Fr3CsPt2H4 [Amm2], -1.5% biaxial strain in the (100) plane by hybrid DFT (HSE06) → V/N 27.5 Å³ per atom
BAl3P2As2 [No. 25] by LAK → electron effective mass m* 0.37 m_e
NaNbSe2 [P63/mmc] by GW (G0W0 from PBE) → theoretical direct band gap 1.597 eV
B2 ruthenium monoaluminide [No. 221], uniaxial [001] strain of -3.6%, laterally clamped by DFT (r2SCAN) → ab-plane electron-phonon resistivity at 300 K 6.083 μΩ-cm, ρ_ph(300 K) along c 5.832 μΩ-cm, electron-phonon coupling constant λ 0.363, electronic MFP λ_e (T = 300 K) 9.860 nm [experiment: unstrained RuAl (Pm-3m): resistivity 14.3 μΩ cm (polycrystal, 300 K, van der Pauw)]
MnFe2Al [No. 225] by DFT (r2SCAN) (remark: not the ground state) → lowest zone-center optical phonon frequency (negative if imaginary) 157.7 cm-1
Sr2ZnI6 [No. 12] by r2SCAN+rVV10 (remark: without LO-TO splitting) → top zone-centre optical mode 237 cm-1
La3C [No. 166], lattice fixed to that of Y3C by DFT-PBEsol → ⟨d_NN⟩ 2.779 Å, average distance from the La site to its first coordination shell 3.244 Å
YZnGa [No. 186], pressure: 8 GPa by DFT (LDA) → V/N 17.4 Å³ per atom
ordered In0.75Al0.25 [No. 65] by vdW-DF-cx → V/N 23.9 Å³ per atom
Ba2SiAl [No. 160], lattice fixed to that of Ba2GaAl by HISS → theoretical electronic band gap 0.00 eV
Ga2O3 [Pbcn], +2% biaxial strain in the (100) plane, other dimensions held by DFT (r2SCAN) → lowest zone-center optical phonon frequency (negative if imaginary) 124.1 cm-1, direction-averaged optical dielectric constant 4.344, directionally averaged long-wavelength refractive index 2.084 [experiment: unstrained Ga2O3 (C2/m): electronic permittivity 3.72 (square of refractive index); unstrained Ga2O3 (β, C2/m): refractive index 1.95 (at 800 nm, approximate, anisotropy very small)]
Mo (molybdenum), ε_[001] = +1.5%, uniaxial by HSE12s → D(E) averaged from about 0.2 eV below to about 0.2 eV above E_F 0.452 states/eV per atom, average Fermi velocity 9.402 10⁵ m/s